DFT results

Q: What does PBE+D3(BJ) give for ordered PtS0.75SeTe0.25 (No. 6)?
A: The V/N is 19.3 Å3/atom.

Q: What does PET-OMAD-S+D3(BJ) (machine-learned potential) give for Sb2Te3 (No. 166)?
A: The V/N is 29.6 Å3/atom.
As measured, it has a volume of 31.97 Å³/atom (302 K, diffraction).

Q: What does PET-OMat-S (machine-learned potential) give for ordered Sr0.5Ca0.5 (No. 123)?
A: The V/N is 48.2 Å3/atom.

Q: What does PBEsol give for AlIn2P2Sb (No. 44)?
A: The V/N is 26.4 Å3/atom.